Computed values

PtNiSi2 (Pmn21), Pm atomic arrangement with 100% mixed pairs
functional: PET-OMat-S (machine-learned potential)
mean atomic volume: 13.8 Å³/atom

Mg2PbSn2S5 (I4/mmm), -1% (001) biaxial strain
functional: GGA-PBE
mean atomic volume: 22.7 Å³/atom

SrCu2Al2O6 (I4/mcm)
functional: GGA-PBE
mean atomic volume: 14.5 Å³/atom

ordered In0.75Ga0.25Te0.5Se0.5 (P3m1), +0.8% (0001) biaxial strain
functional: rev-vdW-DF2
mean atomic volume: 32.2 Å³/atom

VO2Br (P4/mmm)
functional: MACE-MPA-0 (machine-learned potential)
mean atomic volume: 18.0 Å³/atom

ordered Cs2Hf0.5Ti0.5Cl6 (R-3m)
functional: GGA-PBE
mean atomic volume: 33.2 Å³/atom

cubic vanadium(IV) carbide
functional: GFN1-xTB (tight binding)
mean atomic volume: 8.8 Å³/atom
experimental value: volume 9.14 Å³/atom (diffraction)

ordered Sn0.5Ge0.5Te (R-3m)
functional: MACE-MPA-0 (machine-learned potential)
mean atomic volume: 29.8 Å³/atom

Al (Fm-3m)
functional: GGA-PBE
mean atomic volume: 16.4 Å³/atom
experimental value: volume 16.41 Å³/atom (diffraction)

HfGeN2 (C2/m)
functional: GGA-PBEsol
mean atomic volume: 13.1 Å³/atom

GeSb2SeTe3 (R3m), uniaxially strained by -1.5% along [11-20]
functional: optB88-vdW
mean atomic volume: 31.3 Å³/atom

ordered K0.5Rb0.5Au (Fm-3m)
functional: r2SCAN+rVV10
mean atomic volume: 31.2 Å³/atom

Sn5Ge (Cm)
functional: GFN1-xTB (tight binding)
mean atomic volume: 32.2 Å³/atom

BaMn4O8 (I4/m)
functional: PBE+U
mean atomic volume: 11.6 Å³/atom

Ba2ZrTiO6 (P4/mmm), +3% uniaxial strain along [110]
functional: PET-MAD-S 1.6 (machine-learned potential)
mean atomic volume: 14.0 Å³/atom

ordered PdSe0.75S1.25 (R3), +1% (10-10) biaxial strain
functional: GGA-PBEsol
mean atomic volume: 17.9 Å³/atom

ordered Cd0.25Zn0.75Te (Cm)
functional: PET-OMat-S (machine-learned potential)
mean atomic volume: 31.2 Å³/atom

CoCuO4 (Amm2)
functional: DFT-LDA
mean atomic volume: 8.6 Å³/atom

La4FeZnO8 (P1)
functional: PBE+U
mean atomic volume: 14.6 Å³/atom

Sc3NSe3 (P-62m), -1.5% uniaxial strain along [11-20]
functional: GGA-PBEsol
mean atomic volume: 19.3 Å³/atom

Hg5SeTe4 (Cm), +1% biaxial strain in the (001) plane
functional: PET-OMat-S+D3(BJ) (machine-learned potential)
mean atomic volume: 34.2 Å³/atom

Ge2BiGa3Se8 (C222)
functional: GGA-PBE
mean atomic volume: 24.4 Å³/atom

bismuth vanadium tetraoxide (BiVO4) (P4/nbm)
functional: GGA-PBEsol
mean atomic volume: 12.5 Å³/atom
experimental value: BiVO4 (Pbcn): volume 13.44 Å³/atom (diffraction)

Ti3Al (P63/mmc), +1% uniaxial strain along [0001]
functional: r2SCAN+rVV10
mean atomic volume: 16.5 Å³/atom
experimental value: unstrained Ti3Al (P63/mmc): volume 16.72 Å³/atom (300 K, diffraction)